Calculated properties

| crystal | symmetry | system | functional | remark | result | experiment |
|---|---|---|---|---|---|---|
| PbZrSi₃Ge₅ | P1 | - | DFT-PBEsol | - | electronic DOS in a window of about ±0.2 eV centered on the Fermi energy 0.405 states/eV per atom | - |
| Na-Ag compound NaAg₂ | Fd3̄m | pressurized to 2.5 GPa | MACE-MPA-0 (machine-learned potential) | - | shear modulus (VRH average) 23.45 GPa; aggregate Young's modulus Y (VRH) 61.16 GPa; second-order elastic constant C11 74.29 GPa; second-order elastic constant C12 40.91 GPa; second-order elastic constant C44 29.45 GPa; Poisson's ratio (Hill) 0.304 | - |
| TiCrCN | Cm | (001)-plane biaxial strain: -2.4% | DFT-PBEsol | - | average volume per atom 8.7 Å3/atom | - |
| rock-salt vanadium nitride | Fm3̄m | - | DFT-PBE | - | B0 317 GPa | VN (B1, Fm-3m): bulk modulus 268 GPa (film on MgO substrate, may not reflect bulk value) |
| ordered Ti₀.₇₅Zr₀.₂₅O₂ | Cmmm | - | DFT-PBEsol | - | theoretical energy band gap 1.21 eV | - |
| YSc₆InN₈ (yttrium scandium indium nitride) | Pmm2 | +1.5% biaxial (001) strain at constant perpendicular cell length | MACE-MPA-0 (machine-learned potential) | - | strain energy per atom 7.695 meV atom⁻¹; mean in-plane normal stress in the tension-positive convention 6.631 GPa | - |
| NiPt | Imm2 | - | DFT-PBE | - | electronic DOS in a window of about ±0.2 eV centered on the Fermi energy 1.520 states/eV per atom; spin polarization ratio near the Fermi energy -47.59 %; largest local magnetic moment (spin contribution) 0.807 μB | Ni0.5Pt0.5 (alloy, Fm-3m): ordered moment 0.28 μB (for Ni, magnetic diffuse neutron scattering) |
| WMo₂ReS₈ (tungsten molybdenum rhenium sulfide) | - | sheet | optB86b-vdW | - | electronic DOS in a window of about ±0.2 eV centered on the Fermi energy 0.389 states/eV per atom | - |
| Pt-Ag-Cu compound PtAgCu₂ | C2/m | - | DFT-PBEsol | - | average volume per atom 13.8 Å3/atom | - |
| ordered Ba₀.₅Sr₀.₅Zr₀.₅Ti₀.₅O₃ | Pmmm | - | MACE-MPA-0 (machine-learned potential) | - | average volume per atom 13.9 Å3/atom | - |
| Mo3VSe8 | Pmm2 | - | PBE+D3(BJ) | - | electronic DOS in a window of about ±0.4 eV centered on the Fermi energy 0.284 states/eV per atom | - |
| ordered ZnS₀.₇₅Te₀.₂₅ | Cm | (001)-plane biaxial strain: -3% | DFT-r2SCAN | - | strain energy per atom 15.10 meV atom⁻¹; mean in-plane normal stress in the tension-positive convention -3.712 GPa | - |
| PbPTe₃ | P2₁/c | - | DFT-PBEsol | - | ΔHf -0.08 eV/atom | - |
| NbMoC₂ (niobium molybdenum carbide) | Pmm2 | (001)-plane biaxial strain: +1% | PBEsol+SOC | - | electronic DOS in a window of about ±0.2 eV centered on the Fermi energy 0.642 states/eV per atom; ⟨vF⟩ 3.578 10⁵ m/s | - |
| omeiite (OsAs₂) | - | - | DFT-r2SCAN | - | electron band mass 0.88 mₑ | - |
| wurtzite aluminum nitride | - | - | MACE-MPA-0 (machine-learned potential) | - | B0 176 GPa | bulk modulus 201 GPa |
| ordered MgSn₀.₅Ge₀.₅O₃ | R3 | - | DFT-PBE | - | density ρ 5.137 g/cm^3; avg. NN distance rNN 1.978 Å; a-axis length 5.180 Å; cell parameter along the c axis 14.02 Å; average distance from the Mg site to its first coordination shell 2.101 Å | - |
| HfNBr | Pmmn | at 8 GPa | GW (G₀W₀@PBE) | - | theoretical energy band gap 3.22 eV | - |
| LaAgPbSb | P4/nmm | - | DFT-PBE | - | average volume per atom 27.6 Å3/atom | - |
| CsCl-type cesium hydride | Pm3̄m | [110]–[001] shear strain: +2.25% | PBE0 | - | theoretical direct band gap 4.258 eV | CsH (Fm-3m): band gap 4.4 eV (at zero pressure) |
| MnAsTe₃ | C2/m | - | rev-vdW-DF2 | - | density ρ 6.247 g/cm^3; avg. NN distance rNN 2.628 Å; a-axis length 7.162 Å; b-axis length 11.97 Å; cell parameter along the c axis 6.726 Å; angle between the a and c axes of the conventional cell 109.0 ° | - |
| BiScSe₂Te | R3m | - | PET-OMat-S+D3(BJ) (machine-learned potential) | - | minimum optical phonon frequency ω_min at the Γ point (imaginary modes negative) 45.44 cm⁻¹ | - |
| Ti₅CN₄ | C2/m | (001)-plane biaxial strain: -2% | GFN1-xTB (tight binding) | - | average volume per atom 9.1 Å3/atom | - |
| AlB₇N₈ | Imm2 | - | PET-OMAD-S (machine-learned potential) | doubtful: it includes the strain energy of another functional's geometry | ΔHf -1.06 eV/atom | - |
| ThRu₂Ge₂ (thorium ruthenium germanide) | I4/mmm | uniaxially strained by +1.6% along [110] | DFT-PBEsol | - | electronic DOS in a window of about ±0.2 eV centered on the Fermi energy 0.479 states/eV per atom; strain energy per atom 3.432 meV atom⁻¹; uniaxial stress (tension positive) 3.877 GPa | - |
| Ag3SbO4 | P-43n | - | DFT-PBEsol | - | average volume per atom 15.1 Å3/atom | - |
| 14H-silicon carbide | - | (101̄0)-plane biaxial strain: -3% | DFT-PBEsol | - | electron band mass 0.43 mₑ | unstrained SiC (α, P63mc): electron mass 0.6 m_e (averaged effective mass) |
| chalcopyrite copper gallium sulfide | - | - | DFT-PBEsol | - | melting point 1324 K | melting point 1250 °C (incongruent) |
| LuCrO3 | R-3c | - | DFT-PBE | without LO-TO splitting | highest optical phonon frequency at Γ 704 cm⁻¹ | - |
| Nb-Mo compound NbMo₂ | Fmmm | - | vdW-DF-cx | - | minimum optical phonon frequency ω_min at the Γ point (imaginary modes negative) 149.2 cm⁻¹ | - |
| HfW5N6 | P-31m | - | DFT-PBEsol | - | electronic DOS in a window of about ±0.4 eV centered on the Fermi energy 0.428 states/eV per atom | - |
| Tl2Te5 | I4/m | - | DFT-r2SCAN | - | minimum optical phonon frequency ω_min at the Γ point (imaginary modes negative) 26.32 cm⁻¹ | - |